Simulation summary

HSE06 run on AlLiSi in F-43m finished: calculated band gap = 0.51 eV
r²SCAN+D3(BJ) run on lithium fluoride (LiF) finished: V/N = 8.0 Å³ per atom; vs measured: volume = 8.17 Å³/atom (diffraction)
vdW-DF-cx run on Heusler LiNi2Sn finished: V/N = 13.4 Å³ per atom; vs measured: volume = 13.25 Å³/atom (diffraction)
HSE06@PBE run on InB3P4 in I-42m finished: calculated lowest direct band-gap energy E_dir = 1.274 eV
LDA (VWN) run on KTe2Y in R-3m finished: effective mass of electrons = 0.46 m0
PBEsol run on ruthenium diboride (RuB2) in Fddd finished: V/N = 8.8 Å³ per atom; vs measured: RuB2 (Pmmn): volume = 8.97 Å³/atom (diffraction)
LDA run on Ir2LaSi2 in I4/mmm finished: V/N = 16.9 Å³ per atom; vs measured: volume = 17.18 Å³/atom (diffraction)
PBEsol run on Ti2HfCN2 in P3m1 finished: single-crystal elastic constant C33 = 498.9 GPa, single-crystal elastic constant C44 = 208.8 GPa, free-carrier plasma energy averaged over all directions = 5.960 eV, intraband plasma frequency ωp (E ∥ ab) = 6.135 eV, Drude ħω_p (c-axis component) = 5.595 eV, mean ρ0 × λ over crystal directions = 9.013 10⁻¹⁶ Ω m²
PW91 run on Nb3W in P4/mmm finished: average DOS within approximately ±0.2 eV of the Fermi level = 1.090 states/eV per atom, average Fermi velocity = 5.402 10⁵ m/s, G_VRH = 38.81 GPa, Young's modulus (Voigt–Reuss–Hill average) = 109.4 GPa, single-crystal elastic constant C11 = 292.4 GPa, single-crystal elastic constant C12 = 163.9 GPa
PBE+D3 run on ordered In0.25Ga0.5Al0.25As in P-4m2, on the lattice of InGa2AlP4 finished: hole effective mass mh* harmonically averaged over directions = 0.148 m0
revPBE+D3(BJ) run on w-boron nitride finished: effective mass of electrons = 0.42 m0
PET-OMat-S (machine-learned potential) run on TiW2 in I4/mmm finished: G_VRH = 57.96 GPa, Young's modulus (Voigt–Reuss–Hill average) = 158.9 GPa, single-crystal elastic constant C11 = 309.9 GPa, single-crystal elastic constant C12 = 157.2 GPa, single-crystal elastic constant C13 = 159.1 GPa, single-crystal elastic constant C33 = 281.6 GPa